Computed values

tetragonal BaTc2Ge2 (I4/mmm) was studied in DFT-r2SCAN, where its crystallographic density D_x equals 7.23 g/cm3, its E_hull (compound itself excluded from the hull) equals 117 meV atom⁻¹, its cohesive energy (E_coh) equals 4.72 eV/atom and its density of states at the Fermi energy equals 0.51 per eV per atom.

Within DFT-r2SCAN, cubic HfZr3CN3 (Pm-3m) is found to have a shear elastic modulus of 174 GPa and a tensile modulus of 428 GPa.

Within r²SCAN+U, orthorhombic V3O5 (Cmc2_1) is found to have a largest atom-resolved magnetic moment of 1.45 μB, a magnetisation μ_0M of 0.65 T and an E(lowest non-FM order) − E(FM) of 2 meV per magnetic atom. In the lab, V3O5 (P2/c) shows an ordered moment of 0.67 μB (for V, 1.5 K, neutron powder diffraction).

tetragonal Tl2CdHfSe4 (I-42m) was studied in DFT-r2SCAN, where its r2SCAN-calculated ε_inf equals 7.91.

orthorhombic InMoF6 (Imma) was studied in DFT-PBEsol, where its E_f equals -2.31 eV/atom.

hexagonal Ti3Re3Ge2Si (P-62m) was studied in DFT-r2SCAN, where its net spin moment equals 0.00 μB per atom.

rhombohedral MnFeInO4 (R3m) was studied in r²SCAN+U, where its largest atom-resolved magnetic moment equals 4.02 μB, its magnetisation μ_0M equals 0.00 T and its E(lowest non-FM order) − E(FM) equals -158 meV per magnetic atom.

Within DFT-r2SCAN, tetragonal NpCoGa5 (P4/mmm) is found to have a volume of 17.1 Å3/atom.

monoclinic Bi2CoHfO6 (P2_1/c) was studied in r²SCAN+U, where its largest atom-resolved magnetic moment equals 2.64 μB, its magnetisation μ_0M equals 0.00 T and its E(lowest non-FM order) − E(FM) equals -1 meV per magnetic atom.

rhombohedral ZnHfO3 (R-3) was studied in DFT-HSE06, where its calculated VBM–CBM gap equals 5.74 eV.

Within DFT-PBE, orthorhombic Cr2B3 (Cmcm) is found to have an E_f of -0.43 eV/atom.

Within DFT-r2SCAN, orthorhombic NbAu5Ga2 (Pbam) is found to have a net spin moment of 0.00 μB per atom.

Within r²SCAN+D4, monoclinic C2N2S2 (C2/c) is found to have a crystallographic density D_x of 1.69 g/cm3 and an E_hull (compound itself excluded from the hull) of 570 meV atom⁻¹.

Within DFT-r2SCAN, hexagonal BaAuPb (P-6m2) is found to have an E_f of -0.72 eV/atom.

Within DFT-HSE06, Li3TaO4 (I-42m) is found to have a calculated E_g^dir of 7.30 eV, a crystallographic density D_x of 4.83 g/cm3 and an E_hull (compound itself excluded from the hull) of 55 meV atom⁻¹. In the lab, Li3TaO4 (alloy, Fm-3m) shows a smallest direct gap of 4.95 eV (diffuse reflectance).

Within r²SCAN+U, with Gd³⁺ and U = 5 eV, GdTaO4 (P2/c) (U: 5, valence: 3) is found to have an uppermost filled 4f level position calculated with r2SCAN + Hubbard U of -4.5 eV and a bottom of the unoccupied 4f states (r2SCAN+U) of 7.3 eV.